Calculations on PdPtIn in C2/m with DFT-r2SCAN yield a volume of 17 Å³ per atom.
Measurements on CeIr2Si2 (I4/mmm) find a volume of 17.00 Å³/atom (diffraction). With DFT-r2SCAN, we obtain for CeIr<sub>2</sub>Si<sub>2</sub> in #139 a volume of 17 Å³ per atom.
Calculations on CsIrSn4 in I4/mcm with DFT-PBE yield a volume of 33 Å³ per atom.
In experiments on CdO (Fm-3m), the volume is 12.95 Å³/atom (diffraction). With DFT-PBE, we obtain for CdO in Fm-3m a volume of 14 Å³ per atom.